Calculated properties

With EAM (force field), we obtain for AgCo (space group P-6m2) an elastic stiffness c44 of 37.50 GPa, a Poisson's ratio (Voigt–Reuss–Hill average) of 0.355, a speed of sound (longitudinal, polycrystalline) of 4.590 km/s, a polycrystalline transverse sound velocity of 2.174 km/s and a Debye characteristic temperature from elastic data of 300.2 K.

With DFT-LDA, we obtain for NiPdSi (space group P-62m) (+1.5% uniaxial strain along [0001]) a mean density of states in a window of roughly ±0.2 eV centred on E_F of 0.247 states/eV per atom.

With WC, we obtain for AlIn5P6 (space group P-4m2) (-1.2% uniaxial strain along [001]) a hole effective mass (harmonic mean over directions) of 0.150 mₑ.

Calculations on HfZrO4 (space group I-4m2) with GGA-PBEsol yield a formation energy per atom of -3.56 eV/atom.

Calculations on TiSnSi2O8 (space group P3) (at 3 GPa) with GGA-PBEsol yield a cell length a of 5.066 Å, a cell length c of 9.415 Å, a mass density of 2.783 g/cm3, a mean nearest-neighbour distance of 1.696 Å, a shortest center-to-vertex distance in the O coordination polyhedron of 1.604 Å and a maximum first-shell O–neighbour separation r_max of 1.933 Å.

Calculations on a sheet of Mo3Se5S (+0.75% biaxial strain in its plane) with GGA-PBE yield a mean nearest-neighbour distance of 2.489 Å, an out-of-plane distance between the outermost atoms of 3.374 Å, a shortest center-to-vertex distance in the Mo coordination polyhedron of 2.416 Å and a maximum first-shell Mo–neighbour separation r_max of 2.551 Å.

With DFT-LDA, we obtain for TiHf3S3Se5 (space group P3m1) a calculated E_g of 0.00 eV.

Calculations on AlGa2InO6 (space group R3) with HSE06@PBE yield a calculated E_g of 4.60 eV.

Calculations on Si2CO6 (space group C222) with MACE-MPA-0+D3(BJ) (machine-learned potential) yield a V/N of 11.7 Å³ per atom.

Calculations on Sn4GeC3 (space group P-43m) with GGA-PBE yield a modulus of rigidity (Hill average) of 54.32 GPa, a Young's modulus (Voigt–Reuss–Hill average) of 135.7 GPa, an elastic stiffness c11 of 142.5 GPa, an elastic stiffness c12 of 63.72 GPa, an elastic stiffness c44 of 67.36 GPa and a Poisson's ratio (Voigt–Reuss–Hill average) of 0.249.

With GGA-PBEsol, we obtain for rocksalt lead monotelluride a cell length a of 6.429 Å, a mass density of 8.367 g/cm3, a mean nearest-neighbour distance of 3.215 Å, a shortest center-to-vertex distance in the Pb coordination polyhedron of 3.215 Å and a maximum first-shell Pb–neighbour separation r_max of 3.215 Å. Experiment gives PbTe (Fm-3m) a = 6.44 Å (300 K) and a density of 8.16 g/cm³ (altaite, 293 K).

Calculations on AlBN2 (space group P3m1) with GW (G₀W₀@PBE) yield a calculated E_g of 5.52 eV.

With GGA-PBE, we obtain for a sheet of niobium(IV) sulfide a mean nearest-neighbour distance of 2.486 Å, an out-of-plane distance between the outermost atoms of 3.080 Å, a cell length a of 3.379 Å and an avg. NN distance at the Nb site (8 neighbors) of 2.709 Å.

Calculations on α-quartz SiO2 (space group P3221) (-0.5% biaxial strain in the (0001) plane) with HSE06@PBE yield a calculated E_g of 7.83 eV. When unstrained SiO2 (quartz, P3121) is measured, the band gap is 9.0 eV (approximate).

With PET-OMat-S (machine-learned potential), we obtain for AlCuNi (space group P3m1) a lowest zone-center optical phonon frequency (negative if imaginary) of 109.4 1/cm.

With GGA-PBEsol, we obtain for Ni3Pd3FeMn (space group P-4m2) (-2.4% biaxial strain in the (100) plane) a magnetization M of 1.20 μB/atom.

With GGA-PBE, we obtain for SnCSi2O8 (space group P3m1) (at 1.5 GPa) a calculated E_g of 2.81 eV.

Calculations on Cr3CBi (space group Cmcm) with GGA-PBE yield a formation energy per atom of 0.28 eV/atom.

Calculations on Bi2TiAlO6 (space group P4/mmm) with WC yield a mean density of states in a window of roughly ±0.2 eV centred on E_F of 0.287 states/eV per atom.

Calculations on Mo3WS8 (space group Pmm2) with rev-vdW-DF2 yield a calculated E_g of 0.85 eV.

Calculations on Al4CoRhIr2 (space group P4/mmm) with r2SCAN meta-GGA (remark: doubtful: it includes the strain energy of another functional's geometry) yield a formation energy per atom of -0.98 eV/atom.

With GGA-PBEsol, we obtain for Ta3WC4 (space group R-3m) a V/N of 10.8 Å³ per atom.

With GGA-PBE, we obtain for a sheet of PtSSe a mean nearest-neighbour distance of 2.454 Å, an out-of-plane distance between the outermost atoms of 2.541 Å, a cell length a of 3.657 Å and an avg. NN distance at the Pt site (6 neighbors) of 2.465 Å.

With GGA-PBE, we obtain for Sr3VSbBi2 (space group Cmce) a V/N of 36.2 Å³ per atom.

Calculations on RuTiSr2O6 (space group I4/m) with SevenNet-0 (machine-learned potential) (remark: without LO-TO splitting) yield a highest optical phonon frequency at Γ of 727 1/cm.

Calculations on Fe2SeTe (space group P-6m2) (+3% uniaxial strain along [1-100], other dimensions held) with GGA-PBEsol yield a magnetization M of 0.91 μB/atom.

Calculations on AgGaSe2 (space group Ama2) with PBE+D3 yield a V/N of 25.2 Å³ per atom. Experiment gives AgGaSe2 (I-42d) a volume of 24.42 Å³/atom (diffraction).

Calculations on In2TeS (space group P4/mbm) with PET-MAD-S 1.6 (machine-learned potential) yield a formation energy per atom of -0.49 eV/atom.

Calculations on AlNi2 (space group P-3m1) (-1% biaxial strain in the (11-20) plane) with DFT-LDA yield an out-of-plane strain ε_⊥ for the (11-20) orientation of 0.740 %.

Calculations on MoW3Ta2N6 (space group P3m1) (+2% biaxial strain in the (11-20) plane) with PET-OMat-S (machine-learned potential) yield a V/N of 12.5 Å³ per atom.

Calculations on a sheet of WSSe (+2% biaxial strain in its plane) with GGA-PBE yield an electron effective mass of 0.31 mₑ.

With GFN1-xTB (tight binding), we obtain for SiSn (space group Cm) (+2% biaxial strain in the (001) plane) a V/N of 27.5 Å³ per atom.